Within DFT-r2SCAN, Pd3In (Pm-3m) is found to have a lattice parameter a of 4.006 Å, a theoretical density of 11.21 g/cm3, a ⟨dNN⟩ of 2.833 Å, a minimum first-shell distance around In of 2.833 Å and a first-shell In bond distance (max.) of 2.833 Å.
Within sX-LDA, Pb2SnS3 (#59) (-0.5% equibiaxial strain in (001)) is found to have a theoretical direct band gap of 0.848 eV.
Within DFT-r2SCAN, Ni2Ru (#10) (fixed Ni2Cu cell) is found to have an electronic DOS in a window of about ±0.2 eV centered on the Fermi energy of 1.357 states/eV per atom.
When CdO (Fm-3m) is measured, the bulk modulus is 140 GPa. wurtzite CdO (Cmc21 symmetry before relaxation) was studied in DFT-r2SCAN, where its bulk modulus K equals 101 GPa.
Ca2BiPO6 (Cmc21) was studied in DFT (LDA), where its theoretical bandgap equals 3.45 eV.
Within GLLB-SC, hemusite (Cu6SnMoS8) (pressurized to 8 GPa) is found to have an orientationally averaged effective hole mass (harmonic average) of 0.512 m₀.
Within MACE-MPA-0 (machine-learned potential), Ce4IrSeS2 (#10) is found to have a lowest Γ-point phonon frequency excluding acoustic modes (imaginary reported as negative) of 66.83 cm-1.
Within r²SCAN+rVV10, TiCoPtAl (F-43m) is found to have a θD from the mean sound velocity of 424.3 K.
Ta7Ni (#229) was studied in r²SCAN+rVV10+SOC, where its electronic DOS in a window of about ±0.2 eV centered on the Fermi energy equals 1.020 states/eV per atom.
Within DD-r²SCANH, Ca3PClBr2 (P4/mmm) is found to have a theoretical direct band gap of 3.249 eV.
Ga2AlPAs2 (#44) (-3% equibiaxial strain in (010), other strain components zero) was studied in DFT-PBEsol (remark: doubtful), where its mean high-frequency relative permittivity equals 10.91 and its mean long-wavelength refractive index equals 3.303.
Na2AgPS4 (#82) was studied in DFT-r2SCAN, where its orientationally averaged effective hole mass (harmonic average) equals 0.965 m₀.
Ta3Y2S6 (#155) was studied in OFR2, where its electronic DOS in a window of about ±0.4 eV centered on the Fermi energy equals 0.583 states/eV per atom.
RuCo3Ni (#44) was studied in DFT-r2SCAN, where its electronic DOS in a window of about ±0.4 eV centered on the Fermi energy equals 1.094 states/eV per atom and its maximum atom-resolved spin moment equals 1.957 μ_B.
La2TaNbO8 (C2) (+0.8% biaxial strain in the (100) plane) was studied in DFT-HSE06, where its atomic volume equals 13.9 A^3/atom.
Within DFT (LDA), As2SeTe2 (#166) (remark: without LO-TO splitting) is found to have a top zone-centre optical mode of 219 cm-1.
Within WC, Au2SiSe3 (#36) is found to have a me* of 0.45 m₀.
WP (#141) was studied in DFT-r2SCAN, where its electronic DOS in a window of about ±0.2 eV centered on the Fermi energy equals 0.510 states/eV per atom.
AlGa4NP4 (#1) (-0.8% equibiaxial strain in (001)) was studied in DFT-HSE06, where its theoretical direct band gap equals 2.546 eV, its energy relative to the unstrained structure equals 1.460 meV per atom and its mean in-plane stress (negative in compression) equals -1.602 GPa.
Within DFT-r2SCAN, ScPd6Sb (#123) (+2.4% equibiaxial strain in (100), other strain components zero) is found to have a ⟨dNN⟩ of 2.798 Å, a minimum first-shell distance around Sb of 2.816 Å and a first-shell Sb bond distance (max.) of 2.904 Å.
Li2Lu2Pd2PbSi (#160) was studied in PET-OMat-S (machine-learned potential), where its lowest Γ-point phonon frequency excluding acoustic modes (imaginary reported as negative) equals 56.16 cm-1.
V4Pd (#69) (pressurized to 12 GPa) was studied in MACE-MPA-0 (machine-learned potential), where its atomic volume equals 12.9 A^3/atom.
Within EAM (force field), AlCo2Cu5 (#12) is found to have a bulk modulus K of 92 GPa.
In experiments on MnGa2Se4 (I-4), the ordered moment is 4.8 μB (for Mn, neutron powder diffraction at 4.2 and 3 K). Within DFT-PBEsol, MnGa2Se4 (#82) (moments aligned ↑↑↓↓) is found to have a maximum atom-resolved spin moment of 4.154 μ_B and an E − E(FM start) of -7.258 meV per Mn atom.
Within DFT-PBEsol, CsGeH (#11) is found to have a me* of 0.19 m₀.
Mn2Co3Al (Cmmm) (+1% uniaxial strain along [001], other dimensions held) was studied in DFT-PBEsol, where its ⟨dNN⟩ equals 2.430 Å, its minimum first-shell distance around Al equals 2.442 Å and its first-shell Al bond distance (max.) equals 2.870 Å.
LaAlP2O6 (#166) (pressurized to 15 GPa) was studied in DFT-r2SCAN, where its atomic volume equals 10.5 A^3/atom.
In the lab, AsS (realgar, P21/c) shows a band gap of 2.5 eV. AsS (#15) was studied in mBEEF, where its theoretical bandgap equals 1.87 eV.
Experimentally, unstrained Ba3Sn5 (Cmcm) has a volume of 34.51 Å³/atom (diffraction). Within PET-MAD-S 1.6 (machine-learned potential), Ba3Sn5 (Cmcm) (+2% biaxial strain in the (001) plane) is found to have an atomic volume of 36.6 A^3/atom.
Measurements on LaAuO3 (Pbcm) find a volume of 15.02 Å³/atom (diffraction). LaAuO3 (#221) was studied in DFT-r2SCAN, where its atomic volume equals 14.1 A^3/atom.
Within DFT-PBEsol, Y3GaO6 (#146) is found to have a ΔEf of -3.13 eV/atom.
Within HSE12, BaMoS3 (#221) is found to have a lowest Γ-point phonon frequency excluding acoustic modes (imaginary reported as negative) of 70.47 cm-1.